Calculated properties

DFT-HSE06 predicts that Ti₃HfO₈ in P2/c has a formation energy per atom of -3.28 eV per atom.
r2SCAN+U predicts that FeMg₇Cu₁₆O₃₂ in C2 has a formation energy per atom of -1.19 eV per atom.
DFT-r2SCAN gives Rh₄₈W₂₃Si in Pm a magnetization M of 0.00 μ_B/atom.
DFT-r2SCAN predicts that the (101) surface of TiGe11N16 in Pm has a surface energy of 2.10 J/m².
r2SCANh gives ZnMoN2 in P63mc a theoretical min. direct gap of 2.04 eV, a mass density of 7.55 g/cm3 and an energy relative to the most stable decomposition products of 6 meV atom⁻¹.
DFT-r2SCAN gives scheelite-type rubidium metaperiodate a formation energy per atom of -0.75 eV per atom.
r2SCAN+rVV10 predicts that a Cs₃SbSe₃(100) slab in P2₁3 has a depth of the conduction band minimum below the vacuum level in semilocal DFT of 1.47 eV and an ionization energy (IE) calculated with a semilocal XC functional of 4.04 eV.
r2SCAN+rVV10 predicts that lead sulfocyanate in C2/c has a volume per atom of 18.3 Å3/atom. As measured, it has a volume of 18.62 Å³/atom (diffraction).
DFT-r2SCAN gives a neutral Mg vacancy in Mg4HgS5 in Cmc21 (Mg-rich) a formation enthalpy of 5.98 eV.
r2SCAN+rVV10 gives Zn₂Ag₁₃ in C2/m a magnetization M of 0.00 μ_B/atom.
DFT-r2SCAN predicts that a V₄Zn₃NdO₁₂(100) slab in Im-3 has a surface energy of 1.34 J/m².
DFT-r2SCAN predicts that UCd₂O₅ in C2/c has a modulus of elasticity in shear of 26 GPa and a Young's modulus of 71 GPa.